First-principles data

formula; symmetry; system; experiment; method; remark; result
BiSbTe3; -; freestanding sheet; -; GGA-PBE; -; average electron effective mass 0.10 m_0
ZrSSe; -; freestanding sheet; -; GGA-PBE; -; lowest zone-center optical phonon frequency (negative if imaginary) 106.8 cm^-1
SnGeO4; Cmmm; +3% uniaxial strain parallel to [100]; -; PET-MAD-S 1.6 (machine-learned potential); -; "strain energy E_s 10.15 meV/atom; σ_uniaxial (tensile > 0) 9.936 GPa"
AlBN2; Cm; (001)-plane biaxial strain: +1%; -; GGA-PBE; -; "d_max from Al to its first coordination shell 2.171 Å; strain along the (001) plane normal -0.293 %"
TiMoN; P3m1; -; -; PET-OMat-S (machine-learned potential); -; B_0 224 GPa
Hf2Ti5N7; Immm; -1.2% biaxial strain in the (001) plane; -; PET-OMAD-S (machine-learned potential); -; atomic volume 9.8 Å3/atom
SnO; Pmn21; +1% uniaxial strain parallel to [001]; unstrained SnO (P4/nmm): volume 18.13 Å³/atom (296 K, diffraction); PBEsol+D3(BJ); doubtful: it relaxed to a cell whose proportions differ from the given one's by over 8%; atomic volume 16.4 Å3/atom
beta-Si3N4; P63/m; (0001)-plane biaxial strain: +1.2%; -; GGA-PBEsol; -; strain along the (0001) plane normal -0.477 %
FeNi; Pm-3m; -; Fe0.5Ni0.5 (alloy, Fm-3m): saturation moment per atom 1.65 μB (magnetisation); GGA-PBE; -; net spin moment 1.76 μB per atom
AlP2N3; C2/m; (001)-plane biaxial strain: -1%; -; rev-vdW-DF2; -; atomic volume 12.1 Å3/atom
GeSi4C5; R3m; -; -; SCAN; doubtful: it includes the strain energy of another functional's geometry; formation energy 0.59 eV/atom
MgSnO2; P4mm; at 2 GPa; -; PBE+D3(BJ); -; atomic volume 15.8 Å3/atom
NiAl; Pnma; -; NiAl (β′, Pm-3m): formation enthalpy -118 kJ/mol (298 K); GGA-PBEsol; -; formation energy -0.58 eV/atom
PtTiN2; R-3m; -; -; PET-OMat-S (machine-learned potential); -; lowest zone-center optical phonon frequency (negative if imaginary) -25.14 cm^-1
ZrTaNbN3; Imm2; +0.5% uniaxial strain parallel to [100]; -; GGA-PBE; -; "d_max from Nb to its first coordination shell 2.321 Å; mean transverse strain ε_trans -0.149 %"
In2PAs; P3m1; -; -; r²SCAN; -; "elastic stiffness constant C33 125.0 GPa; elastic stiffness constant C44 25.63 GPa; isotropic Poisson ratio (VRH) 0.287; Vickers hardness (empirical model) 4.678 GPa; longitudinal wave velocity of the polycrystalline aggregate 4.492 km s⁻¹; polycrystalline shear wave velocity 2.455 km s⁻¹"
PbGeSiO6; P2; -; -; SCAN; -; directionally averaged hole effective mass (harmonic mean) 2.866 m_0
CsNi2As6O18; Cm; -; -; PBE+U; -; formation energy -1.59 eV/atom
Sc2YAlO6; R3; -; -; RPBE; -; formation energy -3.34 eV/atom
Cd2Zn3S3Se2; R3m; -; -; PBE+D3; -; average electron effective mass 0.12 m_0
Co2CuAl; Pmmm; on the lattice of Ta2CuAl; -; GGA-PBE; doubtful; mean Fermi speed 2.535 10⁵ m/s
WMoS2Se2; P3m1; +1% biaxial strain parallel to (0001), zero out-of-plane strain; -; GFN1-xTB (tight binding); -; average electron effective mass 0.91 m_0
Li2PdO2; Immm; (100)-plane biaxial strain: +3%; unstrained Li2PdO2 (Immm): volume 10.41 Å³/atom (diffraction); PET-OMat-S (machine-learned potential); -; atomic volume 11.1 Å3/atom
CaPd2As2; I4/mmm; -; -; RPBE; -; DOS within ~0.2 eV of E_F 0.402 states/eV per atom